Simulation summary

DFT-r2SCAN gives monoclinic lanthanum phosphate (remark: of the electrons alone, at long wavelengths) a real part of the refractive index of 1.83 and an optical birefringence of 0.0591. In the lab, it shows a refractive index of 1.785 (monazite, at 589 nm, least principal value). DFT-r2SCAN predicts that rutile tin dioxide (space group #136) has a longitudinal velocity of sound of 7.01 km s⁻¹, a transverse sound speed cT of 3.78 km s⁻¹ and a ΘD of 533 K. Measurements on SnO2 (P42/mnm) find a longitudinal speed of sound of 6.91 km/s (polycrystal, ultrasonic), a transverse speed of sound of 3.4 km/s (cassiterite) and a Debye temperature of 570 K. revPBE predicts that bertrandite Be4Si2O7(OH)2 has a ΔHf of -2.33 eV atom⁻¹. B3LYP gives Ba3V2O8 (space group R-3m) a ΔHf of -3.16 eV atom⁻¹. HSE06 with spin-orbit coupling predicts that BiVO2(SeO3)2 (space group #14) (geometry optimized with r2SCAN) has a calculated energy gap of 3.44 eV. MS2 predicts that rock-salt lanthanum phosphide has a V/N of 27.5 A^3/atom. In the lab, it shows a volume of 27.34 Å³/atom (diffraction). optB86b-vdW predicts that AuCu3-type YPd3 has a lattice parameter a of 4.089 Å. As measured, it has a = 4.068 Å (diffraction). vdW-DF3-opt2 predicts that phenakite-type FLiBe has a calculated energy gap of 7.52 eV. AM05 gives La3CuGeSe7 (space group #173) a lattice parameter a of 10.665 Å and a lattice parameter c of 6.100 Å. In experiments on it, a = 10.725 Å (hexagonal). r2SCAN0 gives tetragonal spinel zinc manganite a calculated direct band gap of 4.20 eV. In experiments on it, the band gap is 1.7 eV (spinel, p-type). revTPSS gives thenardite-type cadmium orthosilicate a lattice parameter a of 6.014 Å, a b-axis lattice constant of 9.840 Å and a lattice parameter c of 11.932 Å. As measured, it has a = 6.011 Å (single crystal, single-crystal X-ray diffraction, on the paper's own axes). DFT (LDA) gives Tl4Ta2S11 (space group P-1) a ΔHf of -0.57 eV atom⁻¹.